DFT results

IrAsTe (0 0 1) [P213], 12.3 Å slab; r²SCAN; ionization energy 5.03 eV
InBiTe [Pnma], (010) surface, 8.9 Å film; LDA; ionization energy 4.59 eV
barium lanthanum iron oxide (BaLaFeO4) [I4mm], (1 0 0) face, 7.5 Å slab; HISS (remark: doubtful: this k-mesh is coarse for a metal); ionization energy 4.91 eV
In3AlN3P (11-20) [P3m1], 7.1 Å slab; HSE; ionization energy 5.38 eV
barium hafnium selenide (Ba2HfSe4) [I4/mmm], (1 0 0) face, 10.2 Å slab; GGA-PBEsol; ionization energy 4.57 eV
ZrS2Br2, Sb_{S} center (site 1 of 2) in a sheet, doped with 8.33% antimony; HISS (remark: doubtful); ionization energy 6.32 eV
AgCrP2S6 [P2/c], free-standing 2D crystal, 2-layer; HSE03 (remark: not the ground state); ionization energy 6.54 eV
magnesium beryllium zinc telluride (MgBeZnTe3) [P3m1], (11-20) face, 8.5 Å slab; HSE; ionization energy 5.97 eV
cadmium mercury telluride (Cd2HgTe3) [Imm2], (1 0 0) face, 9.2 Å slab; r²SCAN; ionization energy 5.40 eV
ordered SnS0.5Se1.5 [P2/m], free-standing 2D crystal, layer number N = 1; r2SCAN+D3(BJ) (remark: doubtful); ionization energy 6.46 eV
Te2O3F2 [P-1], free-standing 2D crystal, layer number N = 1; optB88-vdW; ionization energy 7.46 eV
KNaCdSnS4 [I-4], (100) surface, 17.4 Å film; r2SCAN+rVV10; ionization energy 6.41 eV
ordered In0.6Al0.4P (0 1 0) [Cm], 8.1 Å slab; vdW-DF3-opt1; ionization energy 5.61 eV
cesium cadmium indium phosphide (CsCdInP2) [C2/m], (1 0 0) face, 6.8 Å slab; GGA-PBEsol; ionization energy 3.60 eV
ceria (CeO2) [Fm-3m], (111) surface, 6.2 Å film; r²SCAN; ionization energy 6.48 eV; vs experiment: CeO2 (Fm-3m): ionisation energy = 7.7 eV (film, (111) face, photoelectron spectroscopy)
InGa2PSb2 (0 1 0) [Cm], 4.2 Å slab; r²SCAN; ionization energy 5.20 eV